Calculated properties

rutile iridium(IV) oxide, ε_[001] = -2%, uniaxial by GGA-PBEsol (remark: without LO-TO splitting) → highest phonon wavenumber at q = 0 (without LO–TO splitting) 753 1/cm; vs experiment: unstrained IrO2 (rutile, P42/mnm): highest zone-centre phonon 752 cm⁻¹ (A1g, highest of Raman-active modes only, Raman scattering)
Ni3Au3Sn2 (Amm2) by MACE-MPA-0 (machine-learned potential) (remark: without LO-TO splitting) → highest phonon wavenumber at q = 0 (without LO–TO splitting) 168 1/cm
cadmium zinc selenide (CdZnSe$_{2}$) (P3m1, no. 156) by rev-vdW-DF2 (remark: without LO-TO splitting) → highest phonon wavenumber at q = 0 (without LO–TO splitting) 196 1/cm
Cd$_{2}$SeTe (R3m, no. 160), -2.4% biaxial strain parallel to (0001) by bond-order (force field) (remark: without LO-TO splitting) → highest phonon wavenumber at q = 0 (without LO–TO splitting) 221 1/cm
intermetallic TiW (Cmmm, no. 65), +2% biaxial strain parallel to (010) by GGA-PBE (remark: without LO-TO splitting) → highest phonon wavenumber at q = 0 (without LO–TO splitting) 217 1/cm
Sb2Te3 (R-3m), +3% biaxial strain in the (0001) plane by DFT-LDA (remark: without LO-TO splitting) → highest phonon wavenumber at q = 0 (without LO–TO splitting) 156 1/cm; vs experiment: unstrained Sb2Te3 (rhombohedral, R-3m): highest zone-centre phonon 165 cm⁻¹ (Raman spectroscopy)
gallium aluminum arsenide (GaAlAs$_{2}$) (P$\bar{3}$m1, no. 164) by MACE-MPA-0 (machine-learned potential) (remark: without LO-TO splitting) → highest phonon wavenumber at q = 0 (without LO–TO splitting) 221 1/cm
B$_{2}$NP (R3m, no. 160), +3% biaxial strain parallel to (0001) by SevenNet-0 (machine-learned potential) (remark: without LO-TO splitting) → highest phonon wavenumber at q = 0 (without LO–TO splitting) 911 1/cm
Fe2CoPd (Cmmm) by PET-OMat-S (machine-learned potential) (remark: without LO-TO splitting) → highest phonon wavenumber at q = 0 (without LO–TO splitting) 299 1/cm
θ-CuGa$_{2}$, +3% biaxial strain parallel to (001) by PET-OMat-S (machine-learned potential) (remark: without LO-TO splitting) → highest phonon wavenumber at q = 0 (without LO–TO splitting) 222 1/cm
ruthenium cobalt iridium silicide (RuCoIr$_{2}$Si$_{8}$) (P2/m, no. 10) by PET-OMat-S (machine-learned potential) (remark: without LO-TO splitting) → highest phonon wavenumber at q = 0 (without LO–TO splitting) 367 1/cm
Ga$_{2}$AlP$_{2}$As (P3m1, no. 156), under 4 GPa pressure by GGA-PBEsol (remark: without LO-TO splitting) → highest phonon wavenumber at q = 0 (without LO–TO splitting) 459 1/cm
intermetallic Pt$_{7}$Au (Fm$\bar{3}$m, no. 225) by GFN1-xTB (tight binding) (remark: without LO-TO splitting) → highest phonon wavenumber at q = 0 (without LO–TO splitting) 158 1/cm
NbSe2, sheet by GGA-PBE (remark: without LO-TO splitting) → highest phonon wavenumber at q = 0 (without LO–TO splitting) 298 1/cm
In$_{2}$PAs (P$\bar{4}$m2, no. 115), ε_[001] = +2%, uniaxial by GGA-PBE (remark: without LO-TO splitting) → highest phonon wavenumber at q = 0 (without LO–TO splitting) 280 1/cm
molybdenum tungsten telluride (MoWTe$_{4}$), two-dimensional structure, isotropic in-plane strain of +1.5% by optB88-vdW (remark: without LO-TO splitting) → highest phonon wavenumber at q = 0 (without LO–TO splitting) 267 1/cm